Simulation summary

PBEsol run on NbW2Mo2Si10 (space group Fmmm), +1.6% biaxial strain in the (100) plane finished: length of lattice vector a = 4.516 angstrom, b-axis lattice constant = 8.013 angstrom, length of lattice vector c = 23.05 angstrom, density = 7.433 g/cc, ⟨dNN⟩ = 2.618 angstrom, shortest Mo–X distance (X in the first shell) = 2.616 angstrom
PBE+D3(BJ) run on 2H-SnS₂, +2% [11̄00] uniaxial strain (remark: without LO-TO splitting) finished: highest optical phonon frequency at Γ = 329 cm⁻¹ [experimental value: unstrained SnS2 (P-3m1): highest zone-centre phonon = 339 cm⁻¹ (single crystal, room-temperature far-infrared reflectivity)]